| formula | space group | system | theory | remark | result | lab value |
|---|---|---|---|---|---|---|
| Ta2PdSe6 | #12 | S incorporated on the Se sublattice (site 2 of 3), site fraction 1/18 | rVV10 | - | ΔE_sub -0.50 eV | - |
| Rh2Ga2Ge | #164 | Pb incorporated on the Ga sublattice, site fraction 1/12 | DFT (PBEsol) | - | DOS near EF (about ±0.4 eV) 0.479 states/eV per atom | - |
| Ti4InN3 | #194 | O incorporated on the N sublattice (site 1 of 2), 4.17% O-doped | HSE06 hybrid DFT | - | calculated HOMO-LUMO energy gap ΔEHL 0.000 eV | - |
| K4Ru2OCl10 | #139 | - | HISS | doubtful: the cells may be in different spin or electronic states, so their differences needn't come from the stated change | calculated largest gap near EF 2.054 eV; calculated HOMO-LUMO energy gap ΔEHL 1.709 eV | - |
| rhombohedral BiAlO3 | #161 | As incorporated on the Al sublattice, site fraction 1/8 | r2SCAN meta-GGA | - | optical absorption threshold at 10 per micron 4.036 eV; R(589 nm) 17.94 %; RI at 589 nm 2.470; imaginary part of the refractive index at 589 nm 0.000; RI at 193 nm 2.395; imaginary part of the refractive index at 193 nm 1.763 | - |
| GeSe | #44 | - | DFT (PBEsol) | - | V/N 24.2 Å³/atom | GeSe (Pnma): volume = 22.57 Å³/atom (diffraction) |
| InAl4P2As3 | #119 | neutral Al-on-As antisite (next to 4 Al), 30-site supercell, all Δμ = 0 relative to the elemental phases | HSE06 hybrid DFT | doubtful: it includes the strain energy of another functional's geometry | formation energy E_f 4.32 eV | - |
| Sr2UCoO6 | #225 | - | MACE-MPA-0 (machine-learned potential) | - | GH 31.45 GPa; polycrystalline Young's modulus (Hill) 85.92 GPa; elastic tensor component C11 148.8 GPa; elastic tensor component C12 85.90 GPa; elastic tensor component C44 31.44 GPa; highest phonon frequency at q = 0 for the cell used in the calculation 718.4 cm-1 | - |
| NiPtBi2 | #164 | - | vdW-DF-C09 | - | elastic tensor component C13 84.92 GPa; elastic tensor component C33 176.8 GPa; elastic tensor component C44 43.80 GPa; Poisson's ratio νH in the Hill approximation 0.358; longitudinal wave speed cL in a polycrystal 3.416 km s⁻¹; transverse sound velocity vt of the polycrystalline aggregate 1.607 km s⁻¹ | - |
| LiCrSe2 | #166 | (11-20) surface, 14.6 Å thick film | PBEsol+U+SOC | - | largest local spin magnetic moment μ_spin 3.526 Bohr magnetons; maximum absolute local orbital moment 0.020 Bohr magnetons | - |
| Rb2LaInO4 | #10 | - | r2SCAN meta-GGA | - | V/N 17.7 Å³/atom | - |
| La3InSn3 | #12 | - | DFT (PBEsol) | - | lowest q = 0 optical phonon frequency ν_opt (minus sign if imaginary) 28.30 cm-1 | - |